DFT results

r2SCAN predicts that LaGdCuO4 (lanthanum gadolinium copper oxide) in Cmcm, no. 63 (remark: doubtful: it includes the strain energy of another functional's geometry) has an E_form of -2.86 eV atom⁻¹. GW (G0W0 from PBE) predicts that beta-silicon carbide (+0.5% equibiaxial strain in (111)) has a theoretical direct band gap of 5.537 eV. In experiments on unstrained SiC (3C, F-43m), the smallest direct gap is 6.0 eV (298 K). PBE0@PBE gives In3GaSe2S2 in P3m1, no. 156 (-1.5% equibiaxial strain in (0001)) a theoretical direct band gap of 2.075 eV. rev-vdW-DF2 predicts that ordered Mg0.5Zn0.5O in R-3m, no. 166 (-2.4% uniaxial strain parallel to [1-100]) has an elastic strain energy of 4.468 meV/atom and an axial stress under uniaxial loading (tensile positive) of -6.001 GPa. PET-OMat-S (machine-learned potential) gives BiSmCuO4 (bismuth samarium copper oxide) in I4mm, no. 107 (+0.8% uniaxial strain parallel to [100]) an elastic strain energy of 0.357 meV/atom and an axial stress under uniaxial loading (tensile positive) of 1.075 GPa. LDA gives MgAg2In in Fm-3m a D(E) averaged from about 0.2 eV below to about 0.2 eV above EF of 0.203 states/eV per atom and a Fermi-surface average of vF of 14.37 10⁵ m/s. LDA predicts that Sb2WO6 in Aea2 (-2% biaxial strain in the (001) plane) has an a-axis length of 5.184 angstrom, a length of lattice vector b of 16.24 angstrom, a unit-cell parameter c of 5.439 angstrom, a crystal density of 7.593 g/cm^3, a mean nearest-neighbour distance of 1.922 angstrom and a minimum distance from W to its nearest neighbors of 1.794 angstrom. Experiment gives unstrained Sb2WO6 (tungstibite, P21212) a density of 6.9 g/cm³ (single crystal). PBEsol predicts that GeSi5C5Sn in Pm, no. 6 (-1% equibiaxial strain in (001)) has a largest Ge–ligand distance in the first coordination shell of 2.477 angstrom and a perpendicular strain ε⊥ along the (001) normal of 0.591 %. PBE gives HfTi3Si4 in Pmmm a D(E) averaged from about 0.2 eV below to about 0.2 eV above EF of 0.530 states/eV per atom. PBE gives intermetallic CoCu2Al2 in R3m, no. 160 a theoretical energy gap of 0.00 eV. PBE predicts that Bi2IrFeO6 (bismuth iridium iron oxide) in P4mm, no. 99 has a volume per atom of 13.5 A^3/atom. MACE-MPA-0 (machine-learned potential) gives cinnabar mercury telluride in P3121, no. 152 (under 3 GPa pressure) a volume per atom of 30.1 A^3/atom. As measured, HgTe (F-43m) at ambient pressure has a volume of 33.50 Å³/atom (diffraction). PBEsol predicts that SnWO5 in Pm (+2.4% uniaxial strain along [100], other dimensions held) has a mean nearest-neighbour distance of 1.898 angstrom, a minimum distance from Sn to its nearest neighbors of 1.953 angstrom and a largest Sn–ligand distance in the first coordination shell of 2.239 angstrom. CHGNet 0.3.0 (machine-learned potential) gives face-centered cubic titanium a volume per atom of 17.4 A^3/atom. When Ti (P63/mmc) is measured, the volume is 17.66 Å³/atom (diffraction). PBE gives Nd2VCrO6 in P4/mmm (at 8 GPa) a volume strain εV of -3.645 %. r2SCAN gives Ni4TiGeO8 in F-43m, no. 216 (+2.25% equibiaxial strain in (111)) a largest atomic spin magnetic moment of 1.645 μB.